## Ga3InTeSe3 (No. 156), ε_[11-20] = +2%, uniaxial
PBE+D3(BJ) results
remark: without LO-TO splitting
maximum zone-center phonon frequency (no LO-TO splitting): 285 cm-1

## hcp Cu (No. 194)
GFN1-xTB (tight binding) results
remark: without LO-TO splitting
maximum zone-center phonon frequency (no LO-TO splitting): 145 cm-1

## Ga2PdLi (No. 225)
GGA-PBEsol results
remark: without LO-TO splitting
maximum zone-center phonon frequency (no LO-TO splitting): 365 cm-1

## HfSiO4 (No. 187), -4.5% (0001) biaxial strain
GGA-PBEsol results
remark: without LO-TO splitting
maximum zone-center phonon frequency (no LO-TO splitting): 1197 cm-1
measured: unstrained HfSiO4 (I41/amd): highest zone-centre phonon = 1022 cm⁻¹ (powder, Raman spectroscopy)

## SiWO5 (I4mm)
GGA-PBEsol results
remark: without LO-TO splitting
maximum zone-center phonon frequency (no LO-TO splitting): 1084 cm-1

## TaKO3 (No. 221), -3% (001) biaxial strain
r2SCAN meta-GGA results
remark: without LO-TO splitting
maximum zone-center phonon frequency (no LO-TO splitting): 650 cm-1
measured: unstrained TaKO3 (Pm-3m): highest zone-centre phonon = 543 cm⁻¹ (powder, 300 K, infrared reflectivity)

## h-BN (No. 194), biaxially strained by +2% in the (0001) plane, cell otherwise fixed
GFN1-xTB (tight binding) results
remark: without LO-TO splitting
maximum zone-center phonon frequency (no LO-TO splitting): 1140 cm-1
measured: unstrained BN (hexagonal, AA' stacking, P63/mmc): highest zone-centre phonon = 1367 cm⁻¹ (infrared spectroscopy)

## HfTiO4 (I-4m2), at 20 GPa
DFT-LDA results
remark: without LO-TO splitting
maximum zone-center phonon frequency (no LO-TO splitting): 788 cm-1